Computed values

- cubic lead fluoride (PbF2) (space group Fm-3m, #225): vdW-DF volume per atom 18.3 Å3/atom; vs expt.: volume = 17.38 Å³/atom (diffraction)
- 4H-Ag, under biaxial strain of -1.5% in the (0001) plane: LDA (remark: doubtful) energy difference ΔE with respect to the unstrained lattice 6.184 meV/atom
- 3C-SiC (space group F-43m, #216), under biaxial strain of +2% in the (110) plane: GFN1-xTB (tight binding) hole conductivity effective mass (directional harmonic mean) 0.745 m₀, energy difference ΔE with respect to the unstrained lattice 12.67 meV/atom, average in-plane stress (σxx + σyy)/2 (tensile > 0) 8.757 GPa; vs expt.: unstrained SiC (3C, F-43m): hole mass = 0.45 m_e
- B4 ZnO, at 6 GPa: Tersoff (force field) volume per atom 11.4 Å3/atom; vs expt.: ZnO (P63mc) at ambient pressure: volume = 11.90 Å³/atom (293 K, diffraction)